antiperovskite Lu3InN [Pm-3m]
functional: SevenNet-l3i5 (machine-learned potential)
volume per atom: 21 Å³ per atom
experiment: volume 20.39 Å³/atom (diffraction)

Sn2GeC [Pmm2, No. 25]
functional: PBEsol
volume per atom: 21 Å³ per atom

Rh [Fd-3m, No. 227]
functional: PBE
volume per atom: 15 Å³ per atom
experiment: Rh (Fm-3m): volume 13.75 Å³/atom (diffraction)

NbHf3O8 [P2/m]
functional: PBE
volume per atom: 13 Å³ per atom